r2SCAN meta-GGA predicts that BiAlRbH (P3m1) has a V/N of 28 Å^3/atom.
r2SCAN meta-GGA predicts that YSc2In2N5 (I4/mmm) has a V/N of 13 Å^3/atom.
PET-OMAD-S+D3(BJ) (machine-learned potential) gives MgHgPbSiP4 (I-4) a V/N of 23 Å^3/atom.
PET-OMAD-S (machine-learned potential) gives AgMg3Sr4 (P4/mmm) a V/N of 33 Å^3/atom.
PET-OMat-S (machine-learned potential) predicts that Sn2Nb (I4/mmm) has a V/N of 21 Å^3/atom. When Sn2Nb (Fddd) is measured, the volume is 22.12 Å³/atom (diffraction).
HSE06 hybrid DFT predicts that SnBa5S6 (C2/m) has a V/N of 32 Å^3/atom.
MACE-MPA-0 (machine-learned potential) predicts that Co5Al3Ga3 (Imm2) has a V/N of 13 Å^3/atom.
r2SCAN meta-GGA predicts that Ni4AgAl5 (P4/mmm) has a V/N of 13 Å^3/atom.